| Crystal | Space group | System | lab value | Theory | Remark | Calculated VBM–CBM gap [eV] |
|---|---|---|---|---|---|---|
| Tl2TaNbO6 | P4/mmm | +3% uniaxial strain along [110] | - | DFT (r2SCAN) | - | 0.22 |
| NaAg3I4 | P-43m | biaxial ε_∥ = -0.75%, (001) plane | - | HSE06@PBE | - | 2.88 |
| AgBiO2 | R-3m | lattice parameters set to NaBiO2 values | - | DFT (LDA) | - | 0.00 |
| defect chalcopyrite mercury gallium sulfide | I-4 | - | band gap 2.84 eV (300 K, same data interpreted as direct gap, unpolarized, optical measurements) | HSE06@PBE | - | 2.68 |
| Pb2HfTiO6 | P4mm | - | - | B3LYP | - | 4.12 |
| PbZrO3 | I4/mcm | - | - | optB86b-vdW | - | 2.19 |
| Be2C | Fm-3m | -1.5% uniaxial strain along [110] | - | GW (G0W0 from PBE) | - | 1.88 |
| WSSe | - | sheet | - | WC | - | 1.66 |
| K2AgAlCl6 | Fm-3m | +1.6% biaxial strain in the (001) plane | - | hybrid DFT (HSE06) | - | 3.59 |
| Li2TaNbO6 | C2 | +2% uniaxial strain along [001] | - | PBE0@PBE | - | 6.57 |
| ordered Ge2.5Si0.5N4 | I-4 | +2% biaxial strain in (001), no Poisson relaxation | - | HSE06@PBE | - | 3.25 |
| CuInW2O8 | C2/c | biaxial ε_∥ = +0.5%, (001) plane | - | DFT-PBEsol | - | 0.70 |
| ordered W0.5Mo0.5Se2 | P-6m2 | +2% biaxial strain in (0001), no Poisson relaxation | W0.5Mo0.5Se2 (monolayer, P63/mmc): optical gap 1.65 eV (monolayer, 12 K, photoluminescence) | HSE06@PBE | doubtful: the k-points may have missed a band edge, or a crossing of bands | 1.31 |
| marcasite ruthenium diphosphide | - | +1% [100] uniaxial strain | unstrained RuP2 (Pnnm): optical gap 0.8 eV (single crystal, 298 K, contains 0.85 wt% Sn from flux, optical absorption edge) | GW (G0W0 from PBE) | - | 0.88 |
| ordered Cd0.5Zn0.5Te | Cm | biaxial ε_∥ = +3%, (001) plane | - | HSE06@PBE | - | 1.43 |
| FeAu2Ni | P4/mmm | lattice parameters set to FePt2Ni values | - | DFT-PBEsol | - | 0.00 |
| eta-Fe5Si3 | - | +2% biaxial strain in (0001), no Poisson relaxation | unstrained Fe5Si3 (P63/mcm): band gap 0 eV (metallic, no gap) | DFT-PBE | - | 0.00 |
| LuInTa2O8 | P2 | biaxial ε_∥ = +1.5%, (001) plane | - | DFT (r2SCAN) | - | 4.16 |
| NbSnS4 | P2/m | lattice parameters set to VSnS4 values | - | hybrid DFT (HSE06) | - | 0.00 |
| rhombohedral barium metatitanate | - | - | BaTiO3 (P4mm): band gap 3.2 eV | PBE0 | - | 4.49 |
| SnGe3Se4 | Pm | +1.5% biaxial strain in the (001) plane | - | GW (G0W0 from PBE) | - | 1.06 |
| ScCu2GaO4 | P-3m1 | lattice parameters set to ScCu2InO4 values | - | DFT-PBEsol | - | 0.31 |
| SrAuAs | P63/mmc | - | - | HSE06+D4 | - | 0.00 |
| CoAu2AgSn4 | P2/m | +1% [010] uniaxial strain | - | vdW-DF-C09 | - | 0.00 |
| perovskite potassium zinc trifluoride | Pm-3m | - | - | GW (G0W0 from PBE) | - | 7.58 |
| HfZrNi2Sn2 | R3m | - | - | mBJ | - | 0.38 |
| t-zirconium(IV) oxide | - | external pressure of 6 GPa | ZrO2 (tetragonal, P42/nmc) at ambient pressure: band gap 5.8 eV | DFT-PBE | - | 4.04 |
| β-GaS | P63/mmc | - | band gap 2.5 eV | DFT (LDA) | - | 1.43 |
| CdMn2SnO6 | P-3m1 | - | - | optB88-vdW | - | 0.00 |
| Cs2HF | R-3m | - | - | DFT-PBEsol | - | 3.03 |
| tetragonal Ruddlesden-Popper Sr3Hf2O7 | I4/mmm | +2% uniaxial strain along [110], other dimensions held | - | DFT-PBEsol | - | 3.50 |
| CuVS2 | P-3m1 | - | - | DFT (r2SCAN) | not the ground state | 0.00 |